First-principles data

Calculations on Cs2LiCrI6 (P-3m1, #164) with r²SCAN+U+rVV10 yield a field gradient Vzz (Cs) of 3.18 ×10²¹ V/m², a field gradient's asymmetry (Cs) of 0.00, a quadrupole coupling size (Cs) of 0.263 MHz, a highest NQR line (Cs) of 0.056 MHz, a field gradient Vzz (Li) of 0.016 ×10²¹ V/m² and a field gradient's asymmetry (Li) of 0.01. With DFT-r2SCAN, we obtain for CuAm3GeS7 (P63, #173) a field gradient Vzz (Cu) of 5.58 ×10²¹ V/m², a field gradient's asymmetry (Cu) of 0.00, a quadrupole coupling size (Cu) of 29.7 MHz, a highest NQR line (Cu) of 14.8 MHz, a field gradient Vzz (Ge) of -2.79 ×10²¹ V/m² and a field gradient's asymmetry (Ge) of 0.00. Calculations on ZrCo6Ga6 (Immm, #71) with DFT-r2SCAN yield a field gradient Vzz (Zr) of -3.46 ×10²¹ V/m², a field gradient's asymmetry (Zr) of 0.32, a quadrupole coupling size (Zr) of 14.7 MHz and a highest NQR line (Zr) of 4.33 MHz. With r²SCAN+rVV10, we obtain for CsPbYI6 (P312, #149) a field gradient Vzz (Cs) of -0.37 ×10²¹ V/m², a field gradient's asymmetry (Cs) of 0.00, a quadrupole coupling size (Cs) of 0.031 MHz, a highest NQR line (Cs) of 0.007 MHz, a field gradient Vzz (Pb) of -1.02 ×10²¹ V/m² and a field gradient's asymmetry (Pb) of 0.00. With DFT-r2SCAN, we obtain for LiV2B6 (P6/mmm, #191) a field gradient Vzz (Li) of 0.02 ×10²¹ V/m², a field gradient Vzz (V) of 2.99 ×10²¹ V/m², a field gradient's asymmetry (V) of 0.00, a quadrupole coupling size (V) of 3.76 MHz, a highest NQR line (V) of 0.807 MHz and a field gradient Vzz (B) of 0.82 ×10²¹ V/m². With DFT-r2SCAN, we obtain for Ni5Cu2Zn5 (C2/m) a field gradient Vzz (Cu) of 1.86 ×10²¹ V/m², a field gradient's asymmetry (Cu) of 0.27, a quadrupole coupling size (Cu) of 9.90 MHz and a highest NQR line (Cu) of 5.01 MHz. Calculations on Zr2Ti5Co2Zn (P4/mbm, #127) with DFT-r2SCAN yield a field gradient Vzz (Zr) of 5.96 ×10²¹ V/m², a field gradient's asymmetry (Zr) of 0.43, a quadrupole coupling size (Zr) of 25.4 MHz, a highest NQR line (Zr) of 7.36 MHz, a field gradient Vzz (Co) of 7.23 ×10²¹ V/m² and a field gradient's asymmetry (Co) of 0.26. With r²SCAN+rVV10, we obtain for alpha-V2O5 (Pmmn, #59) a field gradient Vzz (V) of 0.94 ×10²¹ V/m², a field gradient's asymmetry (V) of 0.10, a quadrupole coupling size (V) of 1.18 MHz and a highest NQR line (V) of 0.254 MHz. As measured, V2O5 (Pmmn) has a field gradient asymmetry of 0.04 (for V, by nuclear magnetic resonance, on a single crystal) and a quadrupole coupling of 0.805 MHz (for V, for ⁵¹V, by nuclear magnetic resonance, on a single crystal). With DFT-r2SCAN, we obtain for Bi5Zr2O12 (C2/m, #12) a field gradient Vzz (Zr) of 6.63 ×10²¹ V/m², a field gradient's asymmetry (Zr) of 0.32, a quadrupole coupling size (Zr) of 28.2 MHz and a highest NQR line (Zr) of 8.30 MHz. Calculations on Y2CoNi3P4 (P-4m2, #115) with DFT-r2SCAN yield a field gradient Vzz (Y) of 0.60 ×10²¹ V/m², a field gradient's asymmetry (Y) of 0.75, a field gradient Vzz (Co) of -5.40 ×10²¹ V/m², a field gradient's asymmetry (Co) of 0.00, a quadrupole coupling size (Co) of 54.9 MHz and a highest NQR line (Co) of 11.8 MHz. Calculations on La12ZnAl3 (P4/mmm, #123) with DFT-r2SCAN yield a field gradient Vzz (Zn) of 0.64 ×10²¹ V/m², a field gradient's asymmetry (Zn) of 0.00, a quadrupole coupling size (Zn) of 1.89 MHz and a highest NQR line (Zn) of 0.566 MHz. With r²SCAN+rVV10, we obtain for C12H18MoS6 (P-1, #2) a field gradient Vzz (Mo) of -18.7 ×10²¹ V/m², a field gradient's asymmetry (Mo) of 0.12, a quadrupole coupling size (Mo) of 9.97 MHz and a highest NQR line (Mo) of 2.98 MHz. Calculations on TeSe2 (P2) with r²SCAN+rVV10 yield a field gradient Vzz (Te) of -69.9 ×10²¹ V/m² and a field gradient's asymmetry (Te) of 0.33. Calculations on C8H20Br4N2Pb (P21/c) with r²SCAN+rVV10 yield a field gradient Vzz (N) of 1.28 ×10²¹ V/m², a field gradient's asymmetry (N) of 0.48, a quadrupole coupling size (N) of 0.632 MHz, a highest NQR line (N) of 0.550 MHz, a field gradient Vzz (Pb) of -10.7 ×10²¹ V/m² and a field gradient's asymmetry (Pb) of 0.29. Calculations on CaGeSe2 (Pm, #6) with r²SCAN+rVV10 yield a field gradient Vzz (Ca) of -0.38 ×10²¹ V/m², a field gradient's asymmetry (Ca) of 0.41, a quadrupole coupling size (Ca) of 0.372 MHz, a highest NQR line (Ca) of 0.078 MHz, a field gradient Vzz (Ge) of -2.75 ×10²¹ V/m² and a field gradient's asymmetry (Ge) of 0.20. With DFT-r2SCAN, we obtain for CuNiCr4Se8 (F-43m, #216) a field gradient Vzz (Cu) of 0.00 ×10²¹ V/m², a field gradient Vzz (Ni) of 0.00 ×10²¹ V/m², a field gradient Vzz (Cr) of -0.28 ×10²¹ V/m², a field gradient's asymmetry (Cr) of 0.00, a quadrupole coupling size (Cr) of 1.02 MHz and a highest NQR line (Cr) of 0.512 MHz. Calculations on Ba3SrAm2Ir2O12 (P-4, #81) with DFT-r2SCAN yield a field gradient Vzz (Sr) of -3.70 ×10²¹ V/m², a field gradient's asymmetry (Sr) of 0.00, a quadrupole coupling size (Sr) of 27.3 MHz and a highest NQR line (Sr) of 4.55 MHz. With DFT-r2SCAN, we obtain for FrS2AtO8 (C2/m, #12) a field gradient Vzz (Fr) of -2.84 ×10²¹ V/m², a field gradient's asymmetry (Fr) of 0.77, a field gradient Vzz (S) of -5.26 ×10²¹ V/m², a field gradient's asymmetry (S) of 0.43, a quadrupole coupling size (S) of 8.83 MHz and a highest NQR line (S) of 4.55 MHz. With DFT-r2SCAN, we obtain for Sc3RhGaAl2Si2 (Amm2, #38) a field gradient Vzz (Al) of -2.50 ×10²¹ V/m², a field gradient's asymmetry (Al) of 0.53, a quadrupole coupling size (Al) of 8.87 MHz, a highest NQR line (Al) of 2.54 MHz, a field gradient Vzz (Si) of -2.38 ×10²¹ V/m² and a field gradient's asymmetry (Si) of 0.59. Calculations on C14H20BClFeOSn (P-1, #2) with r²SCAN+rVV10 yield a field gradient Vzz (Cl) of 12.9 ×10²¹ V/m², a field gradient's asymmetry (Cl) of 0.04, a quadrupole coupling size (Cl) of 25.6 MHz and a highest NQR line (Cl) of 12.8 MHz. Calculations on SrCoNpO5 (C2/c) with r²SCAN+U yield a field gradient Vzz (Sr) of 12.6 ×10²¹ V/m², a field gradient's asymmetry (Sr) of 0.23, a quadrupole coupling size (Sr) of 92.6 MHz, a highest NQR line (Sr) of 15.4 MHz, a field gradient Vzz (Co) of 3.13 ×10²¹ V/m² and a field gradient's asymmetry (Co) of 0.17. With r²SCAN+rVV10, we obtain for RbYTe4 (P4/nbm, #125) a field gradient Vzz (Rb) of -1.72 ×10²¹ V/m², a field gradient's asymmetry (Rb) of 0.00, a quadrupole coupling size (Rb) of 5.55 MHz, a highest NQR line (Rb) of 2.77 MHz, a field gradient Vzz (Y) of 1.93 ×10²¹ V/m² and a field gradient's asymmetry (Y) of 0.00. Calculations on La4Cu3In (Pmm2, #25) with DFT-r2SCAN yield a field gradient Vzz (In) of 5.29 ×10²¹ V/m², a field gradient's asymmetry (In) of 0.52, a quadrupole coupling size (In) of 98.8 MHz and a highest NQR line (In) of 16.1 MHz. Calculations on BaPd5Bi2 (Immm, #71) with DFT-r2SCAN yield a field gradient Vzz (Ba) of 4.67 ×10²¹ V/m², a field gradient's asymmetry (Ba) of 0.11, a quadrupole coupling size (Ba) of 26.6 MHz, a highest NQR line (Ba) of 13.3 MHz, a field gradient Vzz (Bi) of -43.6 ×10²¹ V/m² and a field gradient's asymmetry (Bi) of 0.76. With DFT-r2SCAN, we obtain for ScCuZn4 (Pmma, #51) a field gradient Vzz (Sc) of 1.54 ×10²¹ V/m², a field gradient's asymmetry (Sc) of 0.83, a quadrupole coupling size (Sc) of 8.17 MHz, a highest NQR line (Sc) of 1.62 MHz, a field gradient Vzz (Cu) of 2.16 ×10²¹ V/m² and a field gradient's asymmetry (Cu) of 0.32. With DFT-r2SCAN, we obtain for CrCo7 (P-6m2, #187) a field gradient Vzz (Cr) of -0.70 ×10²¹ V/m², a field gradient's asymmetry (Cr) of 0.00, a quadrupole coupling size (Cr) of 2.54 MHz and a highest NQR line (Cr) of 1.27 MHz. With DFT-r2SCAN, we obtain for Nb6FeIn (Pm-3, #200) a field gradient Vzz (Nb) of 12.6 ×10²¹ V/m², a field gradient's asymmetry (Nb) of 0.48, a quadrupole coupling size (Nb) of 97.3 MHz, a highest NQR line (Nb) of 15.9 MHz, a field gradient Vzz (Fe) of 0.00 ×10²¹ V/m² and a field gradient Vzz (In) of 0.00 ×10²¹ V/m². Calculations on Zr5PtGa2 (I4/mcm) with DFT-r2SCAN yield a field gradient Vzz (Ga) of -4.08 ×10²¹ V/m², a field gradient's asymmetry (Ga) of 0.80, a quadrupole coupling size (Ga) of 16.9 MHz and a highest NQR line (Ga) of 9.29 MHz. With DFT-r2SCAN, we obtain for Sr2Sn3O8 (C2/m, #12) a field gradient Vzz (Sr) of -6.21 ×10²¹ V/m², a field gradient's asymmetry (Sr) of 0.37, a quadrupole coupling size (Sr) of 45.8 MHz and a highest NQR line (Sr) of 7.55 MHz. Calculations on Ti6PdSn2 (P-62m, #189) with DFT-r2SCAN yield a field gradient Vzz (Pd) of 16.2 ×10²¹ V/m², a field gradient's asymmetry (Pd) of 0.03, a quadrupole coupling size (Pd) of 259 MHz, a highest NQR line (Pd) of 77.8 MHz, a field gradient Vzz (Sn) of 17.1 ×10²¹ V/m² and a field gradient's asymmetry (Sn) of 0.04. With DFT-r2SCAN, we obtain for Ti3AuAl2 (Cmmm, #65) a field gradient Vzz (Al) of -2.47 ×10²¹ V/m², a field gradient's asymmetry (Al) of 0.06, a quadrupole coupling size (Al) of 8.74 MHz and a highest NQR line (Al) of 2.62 MHz. With r²SCAN+U, we obtain for KMg4Mn6O15 (Im-3m, #229) a field gradient Vzz (K) of 0.00 ×10²¹ V/m², a field gradient Vzz (Mg) of 0.96 ×10²¹ V/m², a field gradient's asymmetry (Mg) of 0.00, a quadrupole coupling size (Mg) of 4.61 MHz, a highest NQR line (Mg) of 1.38 MHz and a field gradient Vzz (Mn) of 1.84 ×10²¹ V/m².